DFT results

| Compound | Symmetry | Case | Method | Remark | Result | measured |
|---|---|---|---|---|---|---|
| ordered ZnSe0.75S0.25 | P-43m, No. 215 | - | r2SCAN+rVV10 | - | magnetic moment 0.00 Bohr magnetons per atom | - |
| AlAsO4 | I-4, No. 82 | - | r2SCAN meta-GGA | - | max. principal κ_L (300 K, BTE, r2SCAN) 8.22 W/(m·K) | - |
| Y2MnO5 | C2/m, No. 12 | - | r2SCAN meta-GGA | the magnetic order is undecided | maximum on-site magnetic moment 2.53 Bohr magnetons; μ_0M_s 0.34 T; magnetic energy difference ΔE = E_other − E_FM (lowest-energy other order) 0.0 meV per magnetic atom | - |
| ordered Ga0.5Al0.5Sb | I-42d, No. 122 | temperature: 300 | HSE06 hybrid DFT | - | largest eigenvalue of the κ_l tensor at 300 K (HSE06 + BTE) 46.31 W/(m·K); average isotopically pure lattice thermal conductivity at 300 K (BTE, HSE06) 46.24 W/(m·K); HSE06-BTE ratio of four-phonon to total scattering for heat-conducting modes at T = 300 K 16.8 %; thermal-conductivity-weighted median phonon mean free path at 300 K from HSE06 BTE calculations 1411.3 nm; a-axis lattice thermal conductivity at 300 K (BTE, HSE06) 46.31 W/(m·K); κ_ph,b (300 K, HSE06 BTE) 46.31 W/(m·K) | - |
| (SF3)(BF4) | I23, No. 197 | - | HSE06+D3 | - | volume per atom 26.6 Å^3/atom | (SF3)(BF4) (Pnma): volume = 13.77 Å³/atom (diffraction) |
| Zr3S4 | Amm2 | no spin | r2SCAN meta-GGA | - | calculated VBM–CBM gap 0.00 eV | - |
| MoSe2 | P6_3/mmc, No. 194 | - | HSE06+D3 | - | volume per atom 18.8 Å^3/atom | - |
| NiW2S6 | P-3m1, No. 164 | - | r2SCAN+rVV10 | - | volume per atom 17.8 Å^3/atom | - |
| LuTaO4 | I4_1md, No. 109 | - | HSE06 hybrid DFT | - | ε_inf 4.18; min ω_opt(Γ) 69 cm^-1; maximum zone-center phonon frequency with LO-TO splitting 866 cm^-1 | LuTaO4 (M'-type fergusonite, P2/a, P2/c): electronic permittivity = 4.18 (ceramic, 300 K, infrared reflectivity fit) |
| KO2 | Immm, No. 71 | - | HSE06+D3 | - | calculated lowest direct bandgap 2.64 eV; density 2.36 g/cc; formation energy ΔE_cp relative to the most competing phases -108 meV per atom | KO2 (I4/mmm): density = 2.14 g/cm³ (calculated from lattice constants, X-ray) |
| Al7O3(PO4)5 | C2, No. 5 | - | r2SCAN meta-GGA | - | volume per atom 12.8 Å^3/atom | - |
| Al3Ge2Sb3 | R3m | - | r2SCAN meta-GGA | - | G 34 GPa; Young's modulus (Y) 86 GPa | - |